DFT results

Q: What does AM05 give for rutile-type SiO2 (-3.6% uniaxial strain along [110])?
A: The computed VBM–CBM gap is 5.45 eV.
As measured, unstrained SiO2 (P42/mnm) has an optical gap of 8.75 eV (single crystal, 290 K, optical absorption threshold).

Q: What does MACE-MPA-0 (machine-learned potential) give for InCuNi (I4mm)?
A: The frequency of the lowest Γ-point optical mode (negative values denote imaginary frequencies) is 137.7 1/cm.